Cs2S2O7 [C2] / hybrid DFT (HSE06) / theoretical E_g^dir: 6.88 eV
ilmenite NaSbO3 / hybrid DFT (HSE06) / theoretical E_g^dir: 4.86 eV; vs experiment: band gap 3.6 eV (ilmenite)
Rb2N3Br [I4/mmm] / hybrid DFT (HSE06) / theoretical E_g^dir: 5.60 eV
GeF3 [P2_1] / PBE0 / theoretical E_g^dir: 6.30 eV / crystal density: 3.32 g cm⁻³
LiBi3O4Cl2 [Amm2] / hybrid DFT (HSE06) / theoretical E_g^dir: 3.96 eV / theoretical SOC-corrected band gap: 3.25 eV
IrSbTe [P2_13] / hybrid DFT (HSE06) / theoretical E_g^dir: 1.61 eV / theoretical SOC-corrected band gap: 1.19 eV
WNbK3O7 [Cmc2_1] / DFT (r2SCAN) / theoretical E_g^dir: 2.39 eV
SrMgF4 [Cmc21] / hybrid DFT (HSE06) / theoretical E_g^dir: 9.15 eV
CrS [Pbcm] / hybrid DFT (HSE06) / theoretical E_g^dir: 0.34 eV / crystal density: 4.13 g cm⁻³; vs experiment: CrS (phase not stated): density 3.97 g/cm³ (powder)
NbBiO4 [P-1] / hybrid DFT (HSE06) / theoretical E_g^dir: 3.85 eV; vs experiment: optical gap 3.36 eV (at an unstated temperature, by diffuse reflectance, on a polycrystal)
h-GaTe / hybrid DFT (HSE06) / theoretical E_g^dir: 1.49 eV; vs experiment: GaTe (P63/mmc): smallest direct gap 1.45 eV (film, optical transmission)
NO2ClF2 [P-1] / r2SCAN+D4 / theoretical E_g^dir: 3.01 eV